Calculated properties

Crystal & Space group & measured & Method & Bulk modulus [GPa] \\
\hline
CaZn3Al2 & P6/mmm, no. 191 & - & DFT-r2SCAN & 67 \\
Y6Mg22Zr & R3m & - & DFT-r2SCAN & 43 \\
Ga4Al12As15Te & I-43m, no. 217 & - & DFT-r2SCAN & 69 \\
BaLaGa3O7 & Cmm2, no. 35 & - & DFT-r2SCAN & 105 \\
Ni20Zn3B6 & Fm-3m & - & DFT-r2SCAN & 233 \\
KVO3 & Pbcn, no. 60 & KVO3 (Pbcm): bulk modulus = 84.7 GPa (single crystal, linear P-V fit, diamond-anvil single-crystal XRD) & DFT-r2SCAN & 29 \\
HgZnSeS & R3m, no. 160 & - & r2SCAN+rVV10 & 65 \\
Li2MgBr4 & Fmmm & - & r2SCAN+rVV10 & 27 \\
HfSiTe & I4/mmm, no. 139 & - & r2SCAN+D4 & 49 \\
Ca2NF & I4_1/amd, no. 141 & - & DFT-r2SCAN & 75 \\
FeB3 & P6_3/mmc, no. 194 & - & DFT-r2SCAN & 207 \\
Th2N2ClF & R-3m, no. 166 & - & r2SCAN+rVV10 & 69 \\
K3GaCrN4 & Pnna, no. 52 & - & DFT-r2SCAN & 48 \\
NaReO3 & Pm-3m, no. 221 & - & DFT-PBEsol & 231 \\
PdAlF6 & P-1, no. 2 & - & DFT-r2SCAN & 48 \\
Al4SiC4 & P63mc & bulk modulus = 182 GPa (powder, 295 K, energy-dispersive synchrotron X-ray diffraction to 6 GPa) & DFT-r2SCAN & 180 \\
Zn2InAl3Se8 & C2, no. 5 & - & r2SCAN+rVV10 & 45 \\
BaZn2(AsO4)2 & R-3, no. 148 & - & DFT-r2SCAN & 67 \\
Ra3In4Se5 & P-3m1 & - & r2SCAN+rVV10 & 34 \\
HgCd7Te8 & F-43m, no. 216 & - & r2SCAN+rVV10 & 43 \\
SrY2Ge4O12 & P4/nbm, no. 125 & - & DFT-r2SCAN & 118 \\
Y2NiSi3 & Pmmn, no. 59 & - & DFT-r2SCAN & 112 \\
Cu2Ni2Mo3O12 & C2/c, no. 15 & - & r2SCAN+U & 67 \\
SnSe2 & Pnma, no. 62 & - & r2SCAN+rVV10 & 42 \\
RbBiTe2 & R-3m, no. 166 & - & DFT-r2SCAN & 27 \\
BiHgO2Cl & P2_1/m, no. 11 & - & r2SCAN+D4 & 43 \\
Ba2Pt & P4_2/mnm, no. 136 & - & DFT-r2SCAN & 26 \\
Bi2In3OF13 & P-1 & - & r2SCAN+rVV10 & 70 \\
MgHfAs2 & R-3m & - & DFT-PBEsol & 85 \\
Rh4Pd2Pt & R3m, no. 160 & - & DFT-r2SCAN & 249 \\
RbFe12Co14Ga4 & P4/mmm, no. 123 & - & DFT-r2SCAN & 97 \\
TiFeOs2Al2 & P-3m1, no. 164 & - & DFT-r2SCAN & 209 \\